DFT results

Calculations on GdZnSi (P6$_3$/mmc) with PBE yield a ΔH$_f$ of -0.63 eV/atom. With r2SCAN, we obtain for SrPbTi$_2$O$_6$ (R3m) a density ρ of 6.60 g/cm³ and a cohesive energy per atom of 6.09 eV/atom. With PBE, we obtain for NdThAs2S2 (P4mm) a V/N of 22.6 A^3/atom. Calculations on CaZnPH (P4/nmm) with PBE yield a density ρ of 3.55 g/cm³, an E$_{compound}$ − E$_{competing}$ phases of 18 meV per atom and a cohesive energy per atom of 2.83 eV/atom. Calculations on TiPtAs (P$\bar{6}$2m) with r2SCAN+rVV10 yield a V/N of 15.8 A^3/atom. With r2SCAN, we obtain for CrTaN$_2$ (P6$_3$/mmc) a net magnetic moment μ of 0.00 μ_B/atom. Calculations on CdI2-type VI$_2$ with r2SCAN+rVV10 yield a largest local moment of 2.63 μB, a magnetic polarization J of 0.00 T and a FM stabilisation energy against the most favourable competing order of -7 meV per magnetic atom. Calculations on NaMn2N3 (C2) with r2SCAN (remark: the magnetic order is undecided) yield a net magnetic moment μ of 0.00 μ_B/atom. With HSE06, we obtain for Na$_4$GeO$_4$ (I$\bar{4}$2m) a theoretical smallest direct gap of 4.76 eV. With r2SCAN, we obtain for Cs$_2$AgCuF$_6$ (P4$_2$/mnm) a net magnetic moment μ of 0.00 μ_B/atom. Calculations on ordered AuIn$_{0.5}$Ga$_{1.5}$ (Pn$\bar{3}$m) with r2SCAN yield a net magnetic moment μ of 0.00 μ_B/atom. Calculations on cubic RbMgH$_3$ with r2SCAN yield a ΔH$_f$ of -0.33 eV/atom. With HSE06, we obtain for Ba$_4$TiSnO$_8$ (Cmmm) a theoretical smallest direct gap of 4.81 eV. Calculations on LiNi2Si2 (P4/nmm) with r2SCAN yield a density ρ of 4.53 g/cm³, an E$_{compound}$ − E$_{competing}$ phases of 92 meV per atom, a cohesive energy per atom of 4.41 eV/atom and a DOS(E$_F$) of 0.47 per eV per atom. Calculations on FeF3 (Fd-3m) with r2SCAN+U yield a V/N of 17.4 A^3/atom. In the lab, it shows a volume of 17.20 Å³/atom (diffraction). With r2SCAN, we obtain for PaNiP (P$\bar{6}$m2) a ΔH$_f$ of -1.17 eV/atom.